DFT results

chalcopyrite cadmium silicon diarsenide
functional: DD-RSH-CAM
calculated band gap: 1.27 eV
experiment: band gap 1.6 eV

NbSiAs [P4/nmm], lattice parameters set to NbSiSb values
functional: HSE06 hybrid DFT
calculated band gap: 0.00 eV
experiment: unstrained NbSiAs (PbFCl type, P4/nmm): band gap 0 eV (a metal, no gap)

WTiSiGe₃ [C2]
functional: rev-vdW-DF2
calculated band gap: 0.00 eV

BeCu₂SnSeS₃ [P1], pressure: 20 GPa
functional: r2SCAN0
calculated band gap: 3.07 eV